Calculated properties

crystal, space group, case, expt., functional, remark, result
CaF2-type NiSi₂, -, "biaxial ε_∥ = +2.4%, (001) plane", -, GFN1-xTB (tight binding), -, lowest optical-branch frequency at the BZ center (negative for an imaginary mode) 143.5 cm⁻¹
trigonal ordered ZnS₀.₅Se₀.₅, P3m1, -, -, LDA, -, c33 142.3 GPa; c44 23.80 GPa; ν_VRH 0.332; longitudinal wave velocity of the polycrystalline aggregate 4.863 km s⁻¹; transverse sound velocity v_t of the polycrystalline aggregate 2.440 km s⁻¹; Debye temperature (elastic) 297.4 K
gallium nitride GaN, -, isolated sheet, -, HSE06, -, CBM depth below vacuum 2.65 eV
HfSiO4, Cmmm, +1.2% biaxial strain in the (100) plane, -, GW (G0W0 from PBE), -, calculated minimum direct band gap 3.698 eV
hexagonal intermetallic ZrZn₃, P6₃/mmc, -, -, LDA (VWN), -, density of electronic states g(E) within roughly 0.2 eV on either side of the Fermi level 0.412 states/eV per atom
trigonal tantalum niobium nitride Ta₂NbN₃, P3̄m1, -, -, PBE, -, formation energy -1.17 eV/atom
LiCl, P63mc, -, -, PBE, -, lowest optical-branch frequency at the BZ center (negative for an imaginary mode) 73.44 cm⁻¹
rhombohedral Zn₃TeO₆, R3, "biaxial ε_∥ = -3.6%, (0001) plane", "unstrained Zn3TeO6 (C2/c): volume 11.32 Å³/atom (293 K, diffraction)", PBEsol, -, atomic volume 10.4 Å3/atom
orthorhombic In₃GaP₂As₂, Amm2, under 2 GPa, -, HSE06@PBE, -, calculated E_gap 0.97 eV
tetragonal strontium hafnium zirconium oxide Sr₃Hf₂ZrO₉, P4/mmm, -, -, PBEsol, -, formation energy -3.44 eV/atom
rhombohedral chromium bromide CrBr₃, R3̄, -1% strain applied along the [11̄00] axis, "unstrained CrBr3 (BiI3 type, R-3): a = 6.308 Å; unstrained CrBr3 (R-3): density 4.75 g/cm³ (X-ray)", rev-vdW-DF2, -, cell length a 6.278 angstrom; c 18.25 angstrom; ρ_calc 4.636 g/cm3; mean distance to the closest neighbouring atom 2.499 angstrom; distance from bromine to the closest atom in its first coordination shell 2.498 angstrom; longest Br–X distance (X = first-shell neighbor) 2.506 angstrom
trigonal SbBN₂, P3̄m1, +3% strain applied along the [0001] axis, -, rev-vdW-DF2, -, m_h* (harmonic average over directions) 0.589 m_0; strain-induced change in total energy 0.792 meV per atom; uniaxial stress (tension positive) 0.703 GPa
tetragonal ordered SnSe₀.₅Te₀.₅, P4/mmm, -, -, HSEsol, -, calculated E_gap 0.00 eV
hexagonal ruthenium silicide Ru₃Si₂, P6̄m2, -, -, r2SCAN, -, ρ_calc 8.166 g/cm3; mean distance to the closest neighbouring atom 2.421 angstrom; cell length a 4.029 angstrom; c 5.199 angstrom; average distance from the Si site to the atoms in its nearest-neighbour shell 2.538 angstrom
defect pyrochlore AgTaO₃, -, -, -, HSE06, -, calculated E_gap 2.49 eV
orthorhombic ordered Cd₀.₈Hg₀.₂Te, Imm2, -, -, PET-OMat-S (machine-learned potential), without LO-TO splitting, highest phonon wavenumber at q = 0 (without LO–TO splitting) 143 cm⁻¹
ScRuFe2O6, R3, -, -, PET-OMat-S (machine-learned potential), -, incompressibility 187 GPa
tetragonal intermetallic NiAg₃, P4/mmm, -, -, PBEsol, -, mean magnitude of the group velocity on the Fermi surface 5.421 10⁵ m/s
As, -, isolated sheet, -, HSE06@PBE, -, ionization potential 5.76 eV
monoclinic hafnium palladium sulfide HfPdS₄, P2/m, -, -, HSEsol, -, calculated minimum direct band gap 1.125 eV
ZnCdTe2, P-4m2, +2.4% biaxial strain in the (001) plane, -, PBEsol+D3(BJ)+U, -, lowest optical-branch frequency at the BZ center (negative for an imaginary mode) 38.42 cm⁻¹
orthorhombic yttrium gallium aluminum nitride YGaAlN₃, Imm2, in the YScAlN₃ lattice, -, PBE, -, calculated minimum direct band gap 1.047 eV
trigonal PbGe₂C, P3m1, under 0.5 GPa, -, rev-vdW-DF2, -, cell length a 3.243 angstrom; c 8.554 angstrom; ρ_calc 7.769 g/cm3; mean distance to the closest neighbouring atom 2.244 angstrom; distance from carbon to the closest atom in its first coordination shell 1.958 angstrom; longest C–X distance (X = first-shell neighbor) 1.958 angstrom
Fe5Co3Ni2, P4/mmm, -, -, PBE, doubtful: it includes the strain energy of another functional's geometry, formation energy 0.06 eV/atom